At the DFT (PBEsol) level, Mn9Co2Pt in P-3m1 shows a transverse wave speed cT in a polycrystalline solid of 3.850 km/s and a ΘD (elastic) of 579.8 K.

According to SOGGA, cubic cerium dioxide (+1.5% uniaxial strain along [001]) has a mean atomic volume of 13.1 Å3/atom. When unstrained CeO2 (Fm-3m) is measured, the volume is 13.18 Å³/atom (298 K, diffraction).

At the HSE06+D3 level, ZrSnSSe3 in P3m1 (at 1.5 GPa) shows a lowest zone-centre optic mode frequency (negative when imaginary) of 25.10 cm⁻¹.

At the M06-SX level, TlScF6 in R-3 (+1.2% uniaxial strain along [0001]) shows a theoretical band gap of 6.75 eV.

At the DFT (r2SCAN) level, B4N2AsP in Pm shows a mean separation ⟨d⟩ between phosphorus and its 4 closest neighbors of 1.914 Å and a mean separation ⟨d⟩ between arsenic and its 4 closest neighbors of 1.973 Å.

At the SOGGA level, SrEuAu2P2 in Imm2 shows a net magnetic moment μ of 1.17 μB/atom.

At the MS-PBEl level, TaMo7 in I4/mmm shows a theoretical band gap of 0.00 eV.

According to M06-SX, chalcopyrite zinc tin nitride (-0.5% biaxial strain in the (001) plane) has a theoretical band gap of 1.60 eV.